Calculated properties

Crystal	Space group	Case	Method	Remark	Result	observed
Ti₃HfSi₄	Pm	-1.5% biaxial strain in the (001) plane	GGA-PBEsol	-	electronic density of states near the Fermi level (within about 0.2 eV) 0.299 states/eV per atom; strain energy Es 6.581 meV per atom; average in-plane stress (σxx + σyy)/2 (tensile > 0) -4.479 GPa	-
GeZr₂O₆	C2	-	GGA-PBE	-	D_calc 2.994 g/cm^3; nearest-neighbor distance averaged over all atoms 1.849 angstrom; lattice parameter a 9.935 angstrom; lattice parameter b 6.092 angstrom; lattice parameter c 6.439 angstrom; lattice angle β of the conventional cell 92.21 deg	-
AlGaLi₂O₄	Pc	-	r2SCAN meta-GGA	-	computed minimum vertical band gap 4.758 eV	-
GeSiSb₂O	Cc	-2% uniaxial strain along [001]	GGA-PBEsol	-	lattice parameter a 11.35 angstrom; lattice parameter b 6.381 angstrom; lattice parameter c 6.311 angstrom; D_calc 5.237 g/cm^3; nearest-neighbor distance averaged over all atoms 2.089 angstrom; min. O–1NN distance 1.658 angstrom	-
TiSiC₂	P3m1	+1% biaxial strain in the (0001) plane	r2SCAN meta-GGA	doubtful	conduction-band effective mass 0.93 m_e	-
MoVN₂	P3̄m1	-1.5% biaxial strain in the (0001) plane	CHGNet 0.3.0 (machine-learned potential)	-	volume per atom 9 Å^3/atom	-
NbTa₃O₁₀	Amm2	-2.4% biaxial strain in the (001) plane	GGA-PBEsol	-	volume per atom 17 Å^3/atom	-
brunogeierite (GeFe₂O₄)	-	spins ferromagnetic	GGA-PBE	-	net magnetization 1.1 μ_B/atom	-
Au2H2PCl	Pm	on the lattice of Ag2H2PCl	PBE+D3(BJ)	-	computed band gap Eg 0.8 eV	-
Te (tellurium)	Pm3̄m	-	GGA-PBEsol	-	lattice parameter a 3.148 angstrom; D_calc 6.793 g/cm^3; nearest-neighbor distance averaged over all atoms 3.148 angstrom	Te (hexagonal-rhombohedral, metallic, P3121): density 6.24 g/cm³
Li2CO3	C2/m	-	HSE06@PBE	-	computed minimum vertical band gap 6.641 eV	Li2CO3 (C2/c): optical gap 7.5 eV (roughly, between 7.1 and 7.6 eV by the onset's assumed shape, at 295 K, by reflection electron energy loss spectroscopy)
In₄P₂AsSb	C2	-	GGA-PBE	-	E − E(Pmm2 ordering) 0.087 meV per atom; highest phonon frequency at q = 0 for the cell used in the calculation 293.8 1/cm	-